Calculated properties

compound, space group, experimental value, theory, heat of formation [eV/atom]
monoclinic CrS, -, "formation enthalpy = -155.65 kJ/mol, or -0.8066 eV/atom (monoclinic, 298 K)", PBE0, -1.0
RbAuI3, C2/m, -, rev-vdW-DF2, -0.7
zinc-blende GaSb, F-43m, formation enthalpy = -41.9 kJ/mol, "PET-OMATPES (a learned potential that was trained on r2SCAN), at its own relaxed structure and not DFT's", -0.2
GdB6, "Pm-3m, cubic", -, BEEF-vdW, -0.5